Computed values

crystal, symmetry, system, expt., method, result
tetragonal Co₃Pt₂Pd₂Ni, P-4m2, -, -, AM05, density of electronic states g(E) within roughly 0.2 eV on either side of the Fermi level 1.373 states/eV per atom; degree of spin polarisation around EF -70.38 %; maximum atom-resolved spin moment 1.929 μ_B
Pt5Li, P4/mmm, -, -, OFR2, E_f -0.14 eV/atom
cubic lithium orthomolybdate, Fd-3m, -, "Li2MoO4 (R-3): volume 13.49 Å³/atom (150 K, diffraction)", PBEsol+U, average volume per atom 10.6 A^3/atom
tetragonal Li₂TlGaSe₄, I-42m, applied [001]–[110] shear of +1.5%, -, DFT (r2SCAN), direction-averaged hole mass mh (harmonic mean) 0.403 m_0; energy relative to the unstrained structure 0.186 meV/atom; shear stress 0.273 GPa
MgPtO3, P6322, -, -, MACE-MPA-0 (machine-learned potential), polycrystalline shear modulus in the Voigt-Reuss-Hill approximation 49.93 GPa; VRH Young's modulus 131.6 GPa; c11 183.5 GPa; c12 74.44 GPa; c13 63.58 GPa; c33 345.0 GPa
tetragonal Ce₂SnO, P4/nmm, -, -, PBEsol+SOC, net spin moment 0.39 μB per atom
TaPtSe4, P2/m, at 0.5 GPa, -, r²SCAN+D3(BJ), longest Ta bond length in the first coordination shell 2.601 Å; ΔV/V -1.485 %
rhombohedral Sn₃Mg₂SeTe₄, R3m, -, -, PET-MAD-S 1.6 (machine-learned potential), K0 43 GPa
monoclinic Cd₃Be₂STe₄, Cm, -, -, DFT-PBEsol, E_f -0.40 eV/atom
rhombohedral VB₃, R-3m, -, -, DFT (r2SCAN), lattice constant a 2.936 Å; c lattice constant 24.98 Å; density 4.456 g/cc; avg. NN distance rNN 1.820 Å
orthorhombic cadmium zirconate, Pnma, external pressure of 10 GPa, -, DD-RSH-CAM, calculated band gap 5.30 eV
hexagonal AuCoO₂, P6₃/mmc, -, -, DFT (r2SCAN), calculated band gap 0.61 eV
Fe4PtNi, P6/mmm, "+2% biaxial strain in the (0001) plane, other dimensions held", -, DFT-PBEsol, avg. NN distance rNN 2.395 Å; minimum distance from Pt to its nearest neighbors 2.462 Å; longest Pt bond length in the first coordination shell 2.677 Å
rhombohedral lithium metagallate, R-3m, -, "LiGaO2 (orthorhombic, Pna21): density 4.175 g/cm³", hybrid DFT (HSE06), density 4.194 g/cc; avg. NN distance rNN 1.818 Å; lattice constant a 2.990 Å; c lattice constant 16.68 Å; average nearest-neighbor distance at the 2-coordinate Li site 1.755 Å
orthorhombic Ti₃CrCN, Amm2, using the Ti₃MoCN cell parameters, -, DFT-PBEsol, avg. NN distance rNN 2.047 Å; average nearest-neighbor distance at the 3-coordinate Cr site 2.011 Å
rhombohedral MnZrO₃, R3c, "ε_biax = +1.5% in the (0001) plane, all other strains zero", -, DFT (r2SCAN), maximum atom-resolved spin moment 4.491 μ_B; energy relative to the unstrained structure 6.881 meV/atom; average of the two in-plane principal stresses (tension taken as positive) 6.122 GPa